Computed values

[r2SCAN+D3(BJ)] orthorhombic Al1 Au1 Br4 in Cmmm (remark: doubtful: it includes the strain energy of another functional's geometry): formation energy = -0.87 eV per atom
[HSE06@PBE] Bi1 Sb1 Te3, two-dimensional (2D) nanosheet: computed band gap = 1.24 eV
[PBE] 4H-SiC in P6_3mc, biaxial ε∥ = -1.5%, (0001) plane (remark: without LO-TO splitting): highest zone-center phonon frequency = 910 cm⁻¹ [measured: unstrained SiC (3C (zinc blende), F-43m): highest zone-centre phonon 797.5 cm⁻¹ (292 K, FTIR reflectance)]
[PBE] tetragonal O2 Zr1 in P4_2/nmc, biaxial ε∥ = -1%, (001) plane: lowest optical phonon at the zone centre (negative if imaginary) = 94.65 cm⁻¹, mean electronic relative permittivity = 5.469, long-wavelength refractive index (mean over directions) = 2.339, birefringence (extraordinary less ordinary index) = -0.134 [measured: O2 Zr1 (tetragonal, P42/nmc): refractive index 2.05 (film, visible region, approximate); unstrained O2 Zr1 (baddeleyite, P21/c): size of the birefringence 0.07 (single crystal, at 589 nm); unstrained O2 Zr1 (tetragonal, P42/nmc): electronic permittivity 4.9 (orientation average)]
[PBEsol] cubic Co1 Ti1 in Pm-3m (remark: not the ground state): lattice constant a = 2.937 Å, density = 7.002 g/cm³, mean distance to the nearest neighbour = 2.543 Å [measured: a = 2.986 Å (CsCl type)]
[MACE-MPA-0 (machine-learned potential)] InAl3NAs3 in Cm: volume = 21.4 Å³ per atom
[r2SCAN] monoclinic ordered NiGe0.125Si0.875 in Pm, biaxial ε∥ = +3%, (100) plane: longest distance from Ni to its first shell of neighbours = 2.917 Å, strain normal to the (100) plane = -3.120 %
[PET-OMat-S (machine-learned potential)] W7Nb in P-4m2, -0.8% uniaxial strain along [100]: energy relative to the unstrained cell = 1.451 meV/atom, uniaxial stress, positive in tension = -3.610 GPa
[RPBE] rhombohedral ordered Sn0.5Ge0.25Si0.25 in R3m: density of states within about 0.2 eV of the Fermi level = 0.178 states/eV per atom, mean Fermi velocity = 4.702 10⁵ m/s, shear modulus (Hill average) = 24.25 GPa, Young's modulus (Hill average) = 61.13 GPa, elastic constant C11 = 71.34 GPa, elastic constant C12 = 29.31 GPa
[GFN1-xTB (tight binding)] fluorite-type NiSi2, -1% uniaxial strain parallel to [001] (remark: without LO-TO splitting): highest zone-center phonon frequency = 200 cm⁻¹
[LDA] orthorhombic As1 B3 P1 Sb1 in Imm2: mean electron effective mass = 0.33 electron masses
[PBEsol] HfTi3O8 in P-4m2 (remark: doubtful: it includes the strain energy of another functional's geometry): formation energy = -3.16 eV per atom
[PBEsol] Ge3Si3N8 in C2, -1% biaxial strain in the (010) plane: longest distance from N to its first shell of neighbours = 1.859 Å, strain normal to the (010) plane = 1.128 %
[PBE+D3(BJ)] In2SeS in R3m: hole mass (harmonic mean over directions) = 0.162 m_e
[PBE] trigonal Cr1 Mo1 N3 Ti1 in P3m1: density = 6.919 g/cm³, mean distance to the nearest neighbour = 2.092 Å, lattice constant a = 2.981 Å, lattice constant c = 7.418 Å, mean distance from the Mo site to its 6 nearest neighbours = 2.183 Å
[PBE] orthorhombic ordered W0.5Mo0.5N in Pmma, biaxial ε∥ = +2.4%, (010) plane: lattice constant a = 5.882 Å, lattice constant b = 2.814 Å, lattice constant c = 5.069 Å, density = 12.19 g/cm³, mean distance to the nearest neighbour = 2.208 Å, shortest distance from Mo to its first shell of neighbours = 2.223 Å